{"compound": "BeTe", "space_group": "F-43m", "system": "temperature: 300", "method": "r2SCAN+rVV10", "lattice thermal conductivity along [001] at 300 K obtained by solving the BTE with r2SCAN force constants [W m⁻¹ K⁻¹]": 83.50}
{"compound": "KCa2LaF8", "space_group": "P4/mmm, No. 123", "system": "temperature: 300", "method": "r2SCAN", "lattice thermal conductivity along [001] at 300 K obtained by solving the BTE with r2SCAN force constants [W m⁻¹ K⁻¹]": 3.05}
{"compound": "Hg2ZnS3", "space_group": "Cc, No. 9", "system": "temperature: 300", "method": "r2SCAN", "lattice thermal conductivity along [001] at 300 K obtained by solving the BTE with r2SCAN force constants [W m⁻¹ K⁻¹]": 0.75}
{"compound": "MgZn2Se3", "space_group": "Cmc21, No. 36", "system": "temperature: 300", "method": "r2SCAN+rVV10", "lattice thermal conductivity along [001] at 300 K obtained by solving the BTE with r2SCAN force constants [W m⁻¹ K⁻¹]": 12.98, "expt.": "MgZn2Se3 (alloy, P63mc): thermal conductivity = 2.287 W/(m K) (295 K, photopyroelectric calorimetry)"}
{"compound": "Sc2SiO5", "space_group": "P-1", "system": "temperature: 300", "method": "r2SCAN", "lattice thermal conductivity along [001] at 300 K obtained by solving the BTE with r2SCAN force constants [W m⁻¹ K⁻¹]": 7.39, "expt.": "Sc2SiO5 (monoclinic C2/c): thermal conductivity = 7.5 W/(m K) (single crystal, 303 K, undoped)"}
{"compound": "RhPBr2", "space_group": "C2/m, No. 12", "system": "temperature: 300", "method": "r2SCAN+rVV10", "lattice thermal conductivity along [001] at 300 K obtained by solving the BTE with r2SCAN force constants [W m⁻¹ K⁻¹]": 9.81}
{"compound": "CuMgGaTe3", "space_group": "C2221, No. 20", "system": "temperature: 300", "method": "r2SCAN+rVV10", "lattice thermal conductivity along [001] at 300 K obtained by solving the BTE with r2SCAN force constants [W m⁻¹ K⁻¹]": 8.28}
{"compound": "AgZn2InTe4", "space_group": "I-4, No. 82", "system": "temperature: 300", "method": "r2SCAN+rVV10", "lattice thermal conductivity along [001] at 300 K obtained by solving the BTE with r2SCAN force constants [W m⁻¹ K⁻¹]": 3.58, "increase in lattice thermal conductivity on isotopic purification at 300 K (dispersion-corrected r2SCAN) [%]": 0.8}
{"compound": "ordered Mg0.2Zn0.8Te", "space_group": "I-4, No. 82", "system": "temperature: 300", "method": "r2SCAN+rVV10", "lattice thermal conductivity along [001] at 300 K obtained by solving the BTE with r2SCAN force constants [W m⁻¹ K⁻¹]": 13.96}
{"compound": "Cu2HgSiS4", "space_group": "I-42m, No. 121", "system": "temperature: 300", "method": "r2SCAN", "lattice thermal conductivity along [001] at 300 K obtained by solving the BTE with r2SCAN force constants [W m⁻¹ K⁻¹]": 1.02}
{"compound": "ordered ZnTe0.25Se0.5S0.25", "space_group": "R3m, No. 160", "system": "temperature: 300", "method": "r2SCAN", "lattice thermal conductivity along [001] at 300 K obtained by solving the BTE with r2SCAN force constants [W m⁻¹ K⁻¹]": 8.72}
{"compound": "Y4Zr3O12", "space_group": "P1, No. 1", "system": "temperature: 300", "method": "r2SCAN", "lattice thermal conductivity along [001] at 300 K obtained by solving the BTE with r2SCAN force constants [W m⁻¹ K⁻¹]": 3.09}
{"compound": "WTe3O12", "space_group": "R-3, No. 148", "system": "temperature: 300", "method": "r2SCAN+rVV10", "lattice thermal conductivity along [001] at 300 K obtained by solving the BTE with r2SCAN force constants [W m⁻¹ K⁻¹]": 43.97}
{"compound": "zinc-blende CdSe", "space_group": "F-43m", "system": "temperature: 300", "method": "r2SCAN+rVV10", "lattice thermal conductivity along [001] at 300 K obtained by solving the BTE with r2SCAN force constants [W m⁻¹ K⁻¹]": 7.10, "expt.": "CdSe (hexagonal, P63mc): thermal conductivity = 6.9 W/(m K) (single crystal, along c)"}
{"compound": "CuMg2InSe4", "space_group": "I-4, No. 82", "system": "temperature: 300", "method": "r2SCAN", "lattice thermal conductivity along [001] at 300 K obtained by solving the BTE with r2SCAN force constants [W m⁻¹ K⁻¹]": 5.74, "lattice thermal conductivity enhancement on isotopic purification at 300 K (r2SCAN) [%]": 1.36}
{"compound": "Bi2TeS2", "space_group": "R-3m, No. 166", "system": "temperature: 300", "method": "r2SCAN+rVV10", "lattice thermal conductivity along [001] at 300 K obtained by solving the BTE with r2SCAN force constants [W m⁻¹ K⁻¹]": 0.77}